1. ordered Na<sub>0.5</sub>Li<sub>0.5</sub>S (space group P6<sub>3</sub>/mmc, no. 194): PBEsol+D3(BJ) average volume per atom 18 Å^3/atom
2. Cu2ZnSnS4 (space group I-4), -2.4% biaxial strain in the (001) plane: PET-OMat-S (machine-learned potential) average volume per atom 20 Å^3/atom [experiment: unstrained Cu2ZnSnS4 (I-4): volume 20.02 Å³/atom (293 K, diffraction)]
3. hcp copper, (0001) plane strained biaxially by -0.8%: GGA-PBE average volume per atom 12 Å^3/atom [experiment: unstrained Cu (Fm-3m): volume 11.60 Å³/atom (diffraction)]
4. MgZnSe2 (space group P63mc), +3.6% biaxial strain in the (0001) plane: PET-MAD-S 1.6 (machine-learned potential) average volume per atom 26 Å^3/atom